Calculated properties

Calculations on ZrSnTe$_4$ in P-3m1 with PET-OMat-S (machine-learned potential) (remark: doubtful: it includes the strain energy of another functional's geometry) yield a formation energy of -0.5 eV/atom. Calculations on HfSnO4 in P4/mmm with MACE-MPA-0 (machine-learned potential) yield a formation energy of -2.6 eV/atom. Calculations on EuY$_2$Ni in Pnma with PBE+U yield a formation energy of -0.1 eV/atom. Calculations on HfW2MoS8 in P-6m2 with LDA (remark: doubtful: it includes the strain energy of another functional's geometry) yield a formation energy of -1.2 eV/atom. With r2SCAN, we obtain for PbSrSn$_2$O$_6$ in P-6m2 a formation energy of -1.7 eV/atom. Calculations on In$_2$AlPSb$_2$ in I-4m2 with LDA yield a formation energy of -0.1 eV/atom. Calculations on rhombohedral Ba$_2$BiTaO$_6$ with SevenNet-l3i5 (machine-learned potential) yield a formation energy of -2.5 eV/atom. Calculations on WVSi$_2$ in Pmc2$_1$ with LDA (remark: doubtful: it includes the strain energy of another functional's geometry) yield a formation energy of -0.3 eV/atom. With MACE-MPA-0 (machine-learned potential), we obtain for 1T-RhTe$_2$ in P-3m1 (remark: doubtful: it includes the strain energy of another functional's geometry) a formation energy of -0.4 eV/atom. With MACE-MPA-0 (machine-learned potential), we obtain for Li$_2$MnCoP$_2$ in P-4m2 a formation energy of -0.7 eV/atom. With r2SCAN, we obtain for CdSnO$_2$ in P4/nmm (remark: doubtful: it includes the strain energy of another functional's geometry) a formation energy of -1.1 eV/atom. Calculations on YAl3O6 in C2/m with vdW-DF (remark: doubtful: it includes the strain energy of another functional's geometry) yield a formation energy of -3.4 eV/atom. Calculations on Ti$_2$HfMoSi$_4$ in Pmm2 with PBEsol yield a formation energy of -0.5 eV/atom. With r2SCAN, we obtain for Pb$_2$TiSnO$_6$ in Amm2 (remark: doubtful: it includes the strain energy of another functional's geometry) a formation energy of -2.1 eV/atom. With PBEsol, we obtain for FeNbS$_4$ in Cmmm (remark: doubtful: it includes the strain energy of another functional's geometry) a formation energy of -0.7 eV/atom. With PBEsol, we obtain for TaGaSi in P3$_2$12 a formation energy of -0.3 eV/atom. With PBE, we obtain for ScAlN2 in P3m1 a formation energy of -1.5 eV/atom. With revPBE, we obtain for HfTiV2Se8 in Cmm2 (remark: doubtful: it includes the strain energy of another functional's geometry) a formation energy of -0.7 eV/atom. Calculations on In$_2$Ga$_2$Se$_3$Te in P3m1 with PBE+D3(BJ) yield a formation energy of -0.4 eV/atom. Calculations on NbGe in Fm-3m with PBE yield a formation energy of -0.1 eV/atom. As measured, SrPbO3 (Pnma) has a formation enthalpy of -949.4 kJ/mol (powder, 298.15 K, isoperibol solution calorimetry in 6M HCl). Calculations on SrPbO$_3$ in Imma with PBE yield a formation energy of -1.7 eV/atom. Calculations on a sheet of SnGeSe4 with MACE-MPA-0 (machine-learned potential) yield a formation energy of -0.2 eV/atom. Calculations on In$_2$PI in P-6m2 with rev-vdW-DF2 yield a formation energy of -0.1 eV/atom. With MACE-MPA-0 (machine-learned potential), we obtain for Pd3HgC in Pm-3m a formation energy of 0.2 eV/atom. With LDA, we obtain for Cd6HgTe7 in R3m a formation energy of -0.3 eV/atom. Calculations on BaPbTi$_2$O$_6$ in P4/mmm with PBEsol (remark: doubtful: it includes the strain energy of another functional's geometry) yield a formation energy of -2.8 eV/atom. With PBE, we obtain for Ta$_2$Nb$_3$C$_5$ in R-3m a formation energy of -0.6 eV/atom. With SevenNet-l3i5 (machine-learned potential), we obtain for HgAlInS2Se2 in C2 a formation energy of -0.6 eV/atom. Calculations on SbAlNP in P3m1 with PBEsol yield a formation energy of -0.1 eV/atom. Calculations on NbCo2Ni in Pmm2 with PBEsol (remark: doubtful: it includes the strain energy of another functional's geometry) yield a formation energy of -0.1 eV/atom. Calculations on Ca$_3$Ni$_7$C$_2$ in P6$_3$/mmc with PBE yield a formation energy of -0.2 eV/atom. Calculations on La$_3$Se$_4$Br in C2/m with SevenNet-l3i5 (machine-learned potential) yield a formation energy of -1.9 eV/atom.